Simulation summary

CHGNet 0.3.0 (machine-learned potential) run on LuIn₃ in Pm3̄m finished: average volume per atom = 24.5 Å3/atom [experiment: volume 23.59 Å³/atom (diffraction)]
WC run on Zr₃Cu₄Ge₂ in P6̄2m finished: density of electronic states g(E) within roughly 0.2 eV on either side of the Fermi level = 0.362 states/eV per atom
PET-MAD-S 1.6+D3(BJ) (machine-learned potential) run on LuY₂Ni₃Sb₃ in P3m1, +1% [112̄0] uniaxial strain finished: elastic strain energy = 0.833 meV atom⁻¹, tension-positive uniaxial stress = 1.374 GPa
DFT-LDA run on Sc₂AlN₃ in C2/m finished: conduction-band effective mass = 0.20 m_e
DFT (PBE) run on ZrSnPt2S8 in C2/m finished: conduction-band effective mass = 0.39 m_e
DFT (r2SCAN) run on silver nitrate (AgNO₃) in R3̄c (remark: doubtful) finished: lattice constant c = 16.95 angstrom [experiment: a = 5.174, c = 17.018 Å (calcite type (NaNO3 structure), hexagonal cell, 483 K)]
DFT (PBEsol) run on ScInAlN3 in P3m1, P3m1 order with 25% unlike pairs finished: average volume per atom = 10.7 Å3/atom
WC run on cubic hafnium oxide in Fm3̄m, external pressure of 6 GPa finished: conduction-band effective mass = 0.77 m_e